Simulation summary

Rb3As5O9 (P31m) (keeping the Cs3As5O9 lattice) was studied in PBEsol, where its lowest optical phonon at the zone centre (negative if imaginary) equals 32.92 cm⁻¹, its mean electronic relative permittivity equals 2.926, its long-wavelength refractive index (mean over directions) equals 1.711 and its birefringence (extraordinary less ordinary index) equals -0.171.
fcc Ca (Fm-3m) was studied in LDA, where its density of states within about 0.2 eV of the Fermi level equals 1.303 states/eV per atom, its Drude plasma energy (mean over directions) equals 3.867 eV and its resistivity times mean free path, ρλ (mean over directions) equals 11.48 10⁻¹⁶ Ω m².
Within PET-OMAD-S+D3(BJ) (machine-learned potential), HfMoO5 (Pm) (-1.5% uniaxial strain along [100]) is found to have a volume of 13.1 Å³/atom.
GaAuSb (P4/nmm) was studied in MACE-MPA-0 (machine-learned potential) (remark: without LO-TO splitting), where its highest zone-center phonon equals 177 cm-1.
A sheet of In3GaS4 (biaxial strain ε_∥ = +0.5%) was studied in r2SCAN, where its electron effective mass equals 0.27 m_e.
anatase (TiO2) was studied in SCAN, where its volume equals 11.4 Å³/atom. When it is measured, the volume is 12.01 Å³/atom (diffraction).
Within r2SCAN, LiPd2Sb (Fm-3m) is found to have a volume of 15.9 Å³/atom.
BaMnAs (P212121) was studied in PBE, where its largest spin moment on one atom equals 3.520 μB.
Ga3PAs2 (P3m1) was studied in PBE+D4, where its volume equals 22.0 Å³/atom.
Within MACE-MPA-0 (machine-learned potential), NaLaZr2O6 (P4/mmm) is found to have a formation energy of -3.25 eV/atom.
TiNbCo4Al2 (Pmm2) (+1% strain applied along the [001] axis) was studied in PBEsol, where its longest distance from Ti to its first shell of neighbours equals 2.747 Å and its mean transverse strain equals -0.386 %.
Ti2Se3Te (P3m1) was studied in LAK, where its calculated band gap equals 0.00 eV.
Within MACE-MPA-0 (machine-learned potential), AuAlTi2O6 (Pmm2) is found to have a formation energy of -2.39 eV/atom.
Within optB88-vdW, Sc2AlGaO6 (Cm) is found to have a calculated band gap of 2.75 eV.
Within MACE-MPA-0 (machine-learned potential), Ru2PtNi (C2/m) is found to have a bulk modulus of 258 GPa.
YTaO4 (I-4m2) was studied in PBE (remark: doubtful: it includes the strain energy of another functional's geometry), where its formation energy equals -3.20 eV/atom. Measurements on YTaO4 (M' monoclinic, P2/c) find a formation enthalpy of -3.571 eV/atom (powder, 298 K, oxide melt solution calorimetry with literature oxide enthalpies).
Within MACE-MPA-0+D3(BJ) (machine-learned potential), PbSiCl6 (P312) (+0.75% [11-20]/[0001] shear strain) is found to have an energy relative to the unstrained cell of 0.004 meV/atom and a shear stress of 0.006 GPa.
Within PBE, a sheet of GeSb2Se2Te2 (-0.75% biaxial strain in its plane) is found to have a calculated band gap of 0.54 eV.
MnPtGe (P42/mmc) was studied in revTPSS, where its density of states within about 0.2 eV of the Fermi level equals 0.445 states/eV per atom, its spin polarisation near the Fermi level equals -5.98 % and its largest spin moment on one atom equals 3.968 μB.
A sheet of TaRhS4 was studied in PBEsol, where its lattice constant a equals 3.424 Å, its lattice constant b equals 11.25 Å, its mean distance to the nearest neighbour equals 2.369 Å and its height between the outermost atoms equals 3.247 Å.
Within LDA, InN is found to have a volume of 14.9 Å³/atom. Measurements on InN (P63mc) find a volume of 15.39 Å³/atom (diffraction).
Within PET-OMAD-S+D3(BJ) (machine-learned potential), MgI2O6 (P3) (biaxially strained by +0.8% in the (0001) plane) (remark: doubtful: it relaxed to a cell whose proportions differ from the given one's by over 8%) is found to have a volume of 12.7 Å³/atom.
Cd2SeTe (P-4m2) was studied in PET-MAD-S 1.6 (machine-learned potential), where its energy relative to the P3m1 structure equals -4.12 meV/atom.
Within PW91, TlBiTe2 (R-3m) is found to have a calculated band gap of 0.41 eV.
Within r2SCAN+rVV10, FeNi2O4 (Fd-3m) (remark: doubtful) is found to have a density of states within about 0.4 eV of the Fermi level of 0.767 states/eV per atom.
Within PBE, Co2P (Fm-3m) (biaxially strained by +0.75% in the (001) plane) is found to have a density of states within about 0.2 eV of the Fermi level of 0.516 states/eV per atom and a mean Fermi velocity of 4.942 10⁵ m/s.
Nb2S3Se (P3m1) (biaxially strained by -1% in the (0001) plane) was studied in r2SCAN, where its density of states within about 0.2 eV of the Fermi level equals 0.836 states/eV per atom.
Ta3NbRu4 (Pmmm) (at 6 GPa) was studied in BLYP, where its density of states within about 0.2 eV of the Fermi level equals 0.880 states/eV per atom.
In3PSb2 (P3m1) was studied in r2SCAN+SOC (remark: doubtful), where its density of states within about 0.2 eV of the Fermi level equals 0.029 states/eV per atom.
Within r2SCAN, Y2AlBN4 (Cm) is found to have an electron effective mass of 0.38 m_e.
Mo2CoNiSi2 (R-3m) (biaxially strained by +2% in the (0001) plane) was studied in PBE, where its calculated band gap equals 0.00 eV.
Within PBEsol, CdZnSe2 (P3m1) is found to have an energy relative to the P-4m2 structure of 14.11 meV/atom.